| formula | symmetry | theory | remark | energy of formation [eV/atom] | experiment |
|---|---|---|---|---|---|
| monoclinic ordered NaGaTe₀.₅Se₁.₅ | C2 | GGA-PBEsol | - | -0.8 | - |
| orthorhombic ZrZn₅ | Cmmm | PET-OMat-S (machine-learned potential) | - | -0.2 | - |
| 3R-MoTe₂ | - | RPA@r2SCAN | - | -0.3 | MoTe2 (P21/m): formation enthalpy -84 kJ/mol (powder, 298.15 K, quoted from O'Hare and Hope) |
| hexagonal TaV₂N₃ | P6₃mc | GGA-PBEsol | - | -0.9 | - |
| orthorhombic Ta₄Pd₅Pt | Cmmm | r2SCAN+rVV10 | - | -0.4 | - |
| NbIrLi | P-62m | SG4 | - | -0.2 | - |
| tetragonal TaMo₂ | P4/mmm | GGA-PBEsol | - | -0.2 | - |
| cubic Pd₇In | Fm-3m | revTPSS | - | -0.2 | - |
| Pb3CdSn2Se6 | Amm2 | GGA-PBEsol | - | -0.5 | - |
| HfSn2S6 | R-3 | HSE06+D3(BJ) | - | -1.0 | - |
| ScVB4 | Immm | GGA-PBEsol | - | -0.9 | - |
| monoclinic ordered TiI₀.₅Cl₀.₅Br₂ | Pm | rev-vdW-DF2 | - | -1.5 | - |
| rhombohedral Ba₂ScBiO₆ | R-3 | MACE-MPA-0 (machine-learned potential) | - | -2.6 | - |
| cubic TiRuAl₂ | F-43m | vdW-DF-cx | - | -0.6 | - |
| RhClI2 | C2/m | MACE-MPA-0+D3(BJ) (machine-learned potential) | - | -0.7 | - |
| tetragonal LaTaSbO | P4/nmm | WC | - | -1.7 | - |
| rhombohedral ScAgTe₂ | R3m | GGA-PBEsol | - | -0.8 | - |
| tetragonal CaMgBi | I4/mmm | BEEF-vdW | - | -0.6 | - |
| tetragonal Mg₃GeTe₄ | I-42m | GGA-PBEsol | - | -0.5 | - |
| triclinic PdPtS₄Cl₄ | P-1 | PET-OMAD-S+D3(BJ) (machine-learned potential) | - | -0.5 | - |
| tetragonal ZrVGa | I4/mmm | r²SCAN | - | -0.4 | - |
| orthorhombic ordered Ta₀.₅Nb₀.₅Cr₂C₂N | Imm2 | r2SCAN+rVV10 | doubtful: it includes the strain energy of another functional's geometry | -0.3 | - |
| tetragonal SrAu₂Sn₂ | I4/mmm | rev-vdW-DF2 | - | -0.5 | - |
| Sc4P3N | Pm-3m | PET-OMat-S (machine-learned potential) | - | -1.4 | - |
| tetragonal ZrTiAg | I4mm | rev-vdW-DF2 | - | -0.1 | - |
| monoclinic Au₄PdIn | C2/m | PET-OMat-S (machine-learned potential) | - | -0.2 | - |
| trigonal CsKPdC₂ | P3m1 | rev-vdW-DF2 | - | 0.0 | - |
| triclinic Ga₃Al₂Bi₄Sb | P1 | PET-OMat-S (machine-learned potential) | - | 0.0 | - |
| tetragonal CuAg₂SnSe₄ | I-4 | r²SCAN | - | -0.3 | - |
| orthorhombic PtZn₂Al | Pmmn | PET-OMAD-S (machine-learned potential) | - | -0.5 | - |
| In3AlP3As | R3m | GGA-PBEsol | - | -0.3 | - |
| orthorhombic BiSbSe₃ | Pmn2₁ | SevenNet-0+D3(BJ) (machine-learned potential) | - | -0.4 | - |